Simulation summary

formula; space group; case; experimental value; method; remark; result
holmium vanadate (HoVO4); No. 141; -; volume = 13.30 Å³/atom (diffraction); PBE+D3; -; atomic volume 13.2 Å³ per atom
iodine(I) chloride (ICl); No. 14; -; volume = 35.72 Å³/atom (diffraction); optB88-vdW; -; atomic volume 33.8 Å³ per atom
CoTiO3; R-3; -; volume = 10.31 Å³/atom (diffraction); DFT-r2SCAN; -; atomic volume 10.2 Å³ per atom
lithium metagermanate (Li2GeO3); No. 36; -; -; PET-OMat, harmonic, on a structure that the potential relaxed and DFT didn't; without LO-TO splitting; top zone-centre optical mode 760 cm^-1
corundum-type Mg4Ta2O9; -; -; volume = 10.82 Å³/atom (diffraction); HSE06+D3; -; atomic volume 10.5 Å³ per atom
γ-CuI; F-43m; -; band gap = 3.1 eV (γ, direct); HSEsol; -; calculated VBM–CBM gap 2.58 eV
α-VIr; -; -; volume = 13.67 Å³/atom (diffraction); LAK; -; atomic volume 14.0 Å³ per atom
cubic germanium(II) telluride; No. 225; -; volume = 26.81 Å³/atom (diffraction); DFT-HSE06; -; atomic volume 26.4 Å³ per atom
β-gallium monosulfide; -; on the r2SCAN+rVV10 structure; smallest direct gap = 2.92 eV (modulated reflectance at room temperature); G0W0@PBE; -; calculated minimum direct energy gap 2.86 eV
RbFeMo2O8; P-3m1; -; -; revTPSS; -; atomic volume 18.2 Å³ per atom
UB2; P6/mmm; -; -; r²SCAN-L; -; magnetization M 0.00 Bohr magnetons per atom
o-lithium tetrahydridoborate; -; -; -; PBE0; -; "unit-cell parameter a 7.435 Å; unit-cell parameter b 4.369 Å; length of lattice vector c 6.451 Å"
RuSe2; Pa-3; -; volume = 17.42 Å³/atom (diffraction); r²SCAN+rVV10; -; atomic volume 17.6 Å³ per atom
V5Ge3; No. 140; -; V5Ge3 (P63/mcm): volume = 14.23 Å³/atom (diffraction); PET-OMat (a learned potential that was trained on PBE), at its own relaxed structure and not DFT's; -; atomic volume 13.9 Å³ per atom
SrCd2Sb2; No. 164; -; -; r²SCAN, corrected for spin-orbit coupling; -; E_f -0.65 eV per atom
cubic FeV2O4; -; -; volume = 10.79 Å³/atom (diffraction); B3LYP; -; atomic volume 11.2 Å³ per atom